GFN1-xTB (tight binding) run on Cu7Ag in Fm-3m finished: average volume per atom = 14.6 Å3/atom
HSE run on Pb3HgSe2Te2 in R-3m finished: formation energy = -0.38 eV/atom
SCAN run on orthorhombic SnSe in Pnma, uniaxial strain ε = +1.6% along [100] finished: calculated minimum direct energy gap = 1.143 eV; vs expt.: unstrained SnSe (orthorhombic (GeS-type, Pnma)): smallest direct gap = 1.07 eV (single crystal, 20 K, photoreflectance)
HSE12s run on wolframite InTaO4 in P2/c, -1% biaxial strain in the (001) plane finished: calculated energy gap = 5.81 eV
HSE12s run on Y3CuAl3Sn2 in P-62m finished: lowest Γ-point phonon frequency excluding acoustic modes (imaginary reported as negative) = 90.66 cm-1
PET-OMAD-S (machine-learned potential) run on SiGe7 in P-4m2, uniaxial strain ε = -3% along [110] finished: E_strain = 4.777 meV/atom, uniaxial stress (tension positive) = -2.225 GPa
HSE run on Sn4PbGeS2Te4 in Cm finished: calculated energy gap = 0.36 eV
GGA-PBEsol run on Ti6Sc2O in P-3m1 finished: D(E) averaged from about 0.2 eV below to about 0.2 eV above EF = 1.043 states/eV per atom, G_VRH = 54.20 GPa, VRH-averaged elastic modulus E = 139.2 GPa, C11 = 174.0 GPa, C12 = 80.74 GPa, C13 = 64.32 GPa
rVV10 run on PtTeF2 in P2_1/m finished: formation energy = -1.20 eV/atom
GGA-PBEsol run on TaRhCu4 in F-43m (remark: without LO-TO splitting) finished: maximum zone-center phonon frequency (no LO-TO splitting) = 401 cm-1
PET-OMat-S (machine-learned potential) run on In3GaSb4 in R-3m (remark: without LO-TO splitting) finished: maximum zone-center phonon frequency (no LO-TO splitting) = 113 cm-1
GAM run on Sr2CaZn2P4 in C2/m finished: formation energy = -0.48 eV/atom